Task: estimate the HSE result for As1 Ga2 N1 (No. 156).
Answer: volume 16.7 Å³/atom

Q: What does SOGGA give for ordered Sc0.75Ga0.25N (No. 65)?
A: The volume is 10.7 Å³/atom.

Task: estimate the SevenNet-l3i5 (machine-learned potential) result for ordered Sc0.75In0.25N (No. 139) (external pressure of 1.5 GPa).
Answer: volume 11.9 Å³/atom

Q: What does r²SCAN give for ordered Ge0.8Sn0.2 (No. 12)?
A: The volume is 25.1 Å³/atom.

Task: estimate the GGA-PBEsol result for SrZn2F6 (C2/m) (-1.2% biaxial strain in the (001) plane).
Answer: volume 14.5 Å³/atom

Q: What does r²SCAN give for Ca1 Lu1 Se1 Te1 (No. 160)?
A: The volume is 26.5 Å³/atom.

Task: estimate the PET-OMat-S (machine-learned potential) result for yavapaiite-type BaHfP2O8 (+1.5% uniaxial strain parallel to [001]).
Answer: volume 15.5 Å³/atom

Q: What does PET-OMat-S (machine-learned potential) give for Al2 As2 Ba1 (No. 166)?
A: The volume is 27.0 Å³/atom.

Task: estimate the HSE result for Cu1 Sr2 (No. 58).
Answer: volume 41.8 Å³/atom

Task: estimate the PET-OMAD-S+D3(BJ) (machine-learned potential) result for AuAlI4 (I-4).
Answer: volume 33.5 Å³/atom

Q: What does BEEF-vdW give for Al1 Co3 Mn2 (No. 65)?
A: The volume is 11.7 Å³/atom.

Task: estimate the vdW-DF2 result for Cd1 S4 W1 (No. 88) (remark: doubtful: it relaxed to a cell whose proportions differ from the given one's by over 8%).
Answer: volume 28.7 Å³/atom

Q: What does r2SCAN+D3(BJ) give for Cd2 K2 Li2 S1 Se3 (No. 5)?
A: The volume is 24.5 Å³/atom.

Q: What does GGA-PBEsol give for WC-type zirconium monosulfide (No. 187) (ε_biax = -1% in the (10-10) plane)?
A: The volume is 17.1 Å³/atom.
In the lab, unstrained ZrS (P4/nmm) shows a volume of 19.88 Å³/atom (diffraction).

Task: estimate the PET-OMAD-S (machine-learned potential) result for I4 In2 Sn1 (No. 12) (external pressure of 1 GPa).
Answer: volume 34.7 Å³/atom

Task: estimate the DFT-LDA result for Mg1 N1 S1 Sc1 (No. 123).
Answer: volume 13.9 Å³/atom

Task: estimate the PBEsol+D3(BJ) result for dipotassium cyanamide (K2CN2) (No. 12).
Answer: volume 16.8 Å³/atom

Q: What does r²SCAN give for Ga2 Si1 Te1 (No. 122)?
A: The volume is 25.8 Å³/atom.

Task: estimate the DFT-LDA result for Cd1 Li1 Pt1 Ta1 (No. 216).
Answer: volume 15.1 Å³/atom

Q: What does MACE-MPA-0 (machine-learned potential) give for Ag2 Cl6 Sn1 Sr1 (No. 146)?
A: The volume is 28.8 Å³/atom.

Q: What does GGA-PBEsol give for As1 Nb1 Ru1 (No. 216)?
A: The volume is 17.1 Å³/atom.

Q: What does rMS-RPBEl give for La1 Li1 Pt1 Sn1 (No. 216)?
A: The volume is 20.7 Å³/atom.

Task: estimate the optB88-vdW result for BaGa2Sn3 (P6/mmm).
Answer: volume 30.0 Å³/atom

Task: estimate the GGA-PBEsol result for L12 Fe3Ga (No. 221) (ε_biax = +1% in the (001) plane).
Answer: volume 11.7 Å³/atom
As measured, unstrained Fe3Ga (Pm-3m) has a volume of 12.45 Å³/atom (diffraction).